According to SOGGA, Hf$_{3}$ScGe$_{4}$Sb$_{4}$ [P$\bar{1}$] has a density of states within about 0.4 eV of the Fermi level of 0.412 states/eV per atom.
At the hybrid DFT (HSE06) level, NiTiO$_{3}$ [R32] (remark: not the ground state) shows a net magnetic moment of 0.40 μB per atom. Experimentally, NiTiO3 (R-3) has a saturation moment per atom of 0.446 μB (in a saturating field, 1.5 K, pulsed-field magnetisation).
At the MACE-MPA-0 (machine-learned potential) level, PdPb$_{4}$ [Ccce] shows a volume of 28.6 Å³ per atom.
At the TM level, SrAl$_{2}$P$_{2}$ [P6$_{3}$/mmc] shows a volume of 22.4 Å³ per atom.
According to vdW-DF2, Ca$_{3}$GeO$_{5}$ [P$\bar{4}$3m] (under biaxial strain of -1.5% in the (001) plane) has a mean electron effective mass of 0.43 electron masses.
At the DFT-PBEsol level, PdSnTeSe$_{3}$ [P2$_{1}$] (under uniaxial strain of -2% in the [010] direction) shows an energy relative to the unstrained cell of 1.415 meV/atom and a uniaxial stress, positive in tension of -1.165 GPa.
According to r²SCAN+D3(BJ), ZrSn2S4Se2 [C2/m] (+1.5% biaxial strain in the (001) plane) has a volume of 24.5 Å³ per atom.
At the hybrid DFT (HSE06) level, LiNCO [R$\bar{3}$] shows a volume of 13.4 Å³ per atom.
At the hybrid DFT (HSE06) level, HfZrV6Ge4 [Amm2] (+2.4% biaxial strain in the (001) plane, other dimensions held) shows an energy relative to the unstrained cell of 20.43 meV/atom and a mean in-plane stress, positive in tension of 8.506 GPa.
At the optB88-vdW level, BaAl$_{2}$ZrO$_{6}$ [P4/mmm] shows a calculated band gap of 1.74 eV.
According to MACE-MPA-0 (machine-learned potential), MnZn [P4/mmm] (same cell size and shape as MnAl) (remark: doubtful: it relaxed to a cell whose proportions differ from the given one's by over 8%) has a shear modulus (Hill average) of 60.27 GPa, a Young's modulus (Hill average) of 155.1 GPa, an elastic constant C11 of 180.8 GPa, an elastic constant C12 of 57.84 GPa, an elastic constant C13 of 115.7 GPa and an elastic constant C33 of 164.1 GPa.
At the PET-MAD-S 1.6+D3(BJ) (machine-learned potential) level, Ga$_{7}$AlSe$_{5}$S$_{3}$ [P3m1] shows a volume of 23.3 Å³ per atom.
According to PET-OMat-S+D3(BJ) (machine-learned potential), Cd2SnGeP4 [C2] has a volume of 23.7 Å³ per atom.
According to PET-OMat-S (machine-learned potential), Co2CuNi2Al5 [Amm2] has a shear modulus (Hill average) of 76.94 GPa, a Young's modulus (Hill average) of 198.0 GPa, a Poisson's ratio (Hill average) of 0.286, a longitudinal speed of sound in a polycrystal of 6.566 km/s, a transverse speed of sound in a polycrystal of 3.592 km/s and an elastic Debye temperature of 519.7 K.
At the BEEF-vdW level, Au$_{4}$InSb$_{3}$ [Cmmm] (under biaxial strain of -0.75% in the (010) plane) shows a calculated band gap of 0.00 eV.
According to PET-OMat-S (machine-learned potential), Mn2Au4Cu3 [C2/m] has a lowest optical phonon at the zone centre (negative if imaginary) of 53.42 cm⁻¹.
According to vdW-DF2, PtPd$_{3}$Ni$_{2}$Si$_{3}$ [Amm2] (under biaxial strain of +0.75% in the (001) plane) has a density of states within about 0.2 eV of the Fermi level of 0.246 states/eV per atom.
At the LAK level, SrAu$_{2}$ [P6/mmm] shows a density of states within about 0.2 eV of the Fermi level of 0.271 states/eV per atom and a mean Fermi velocity of 9.050 10⁵ m/s.
At the DFT-PBEsol level, CaC2 [I4/mmm] (at 2 GPa) (remark: without LO-TO splitting) shows a highest zone-center phonon frequency of 1868 cm⁻¹. As measured, CaC2 (I4/mmm) at ambient pressure has a highest zone-centre phonon of 1860 cm⁻¹ (powder).
According to PET-OMat-S (machine-learned potential), Mo$_{2}$Ni [I4/mcm] has a lowest optical phonon at the zone centre (negative if imaginary) of 136.4 cm⁻¹.
At the DFT (r2SCAN) level, Hf$_{2}$TiVO$_{8}$ [Pmm2] (under uniaxial strain of -1.6% in the [010] direction) shows a calculated band gap of 0.00 eV.
At the DFT-PBEsol level, stannite Cu$_{2}$ZnSiTe$_{4}$ [I$\bar{4}$2m] (under biaxial strain of +2.4% in the (001) plane) shows an energy relative to the unstrained cell of 6.167 meV/atom and a mean in-plane stress, positive in tension of 1.575 GPa.
At the DFT (r2SCAN) level, ZnS [P6$_{3}$mc] (at 5 gigapascals) shows a change in volume of -5.459 %.
According to DFT-PBEsol, YCr$_{2}$AlO$_{6}$ [R3] has a volume of 10.2 Å³ per atom.
At the PBEsol+DMFT level, cubic perovskite BaVO$_{3}$ shows a calculated band gap of 0.00 eV.
At the r²SCAN+D4 level, C$_{10}$H$_{10}$Br$_{6}$IN$_{2}$P [C2/m] shows a calculated smallest direct gap of 0.897 eV.
At the DFT-PBEsol level, Co$_{7}$Au$_{2}$ [P$\bar{3}$1m] shows a net magnetic moment of 1.29 μB per atom.
At the hybrid DFT (HSE06) level, RbYIn2Cl6 [R3] shows a calculated band gap of 4.58 eV.
At the PET-OMat-S (machine-learned potential) level, LiLuNiPb [F$\bar{4}$3m] (remark: without LO-TO splitting) shows a highest zone-center phonon frequency of 349 cm⁻¹.
According to DFT (LDA), Ga$_{6}$AlN$_{2}$Sb$_{5}$ [Cm] (remark: doubtful: it includes the strain energy of another functional's geometry) has a formation energy of -0.08 eV per atom.
According to DFT-PBEsol, Mn$_{6}$PdPt$_{3}$Ni$_{4}$ [P1] (remark: not the ground state) has a net magnetic moment of 1.84 μB per atom.
According to MACE-MPA-0 (machine-learned potential), CoFe [R$\bar{3}$m] has a formation energy of 0.05 eV per atom.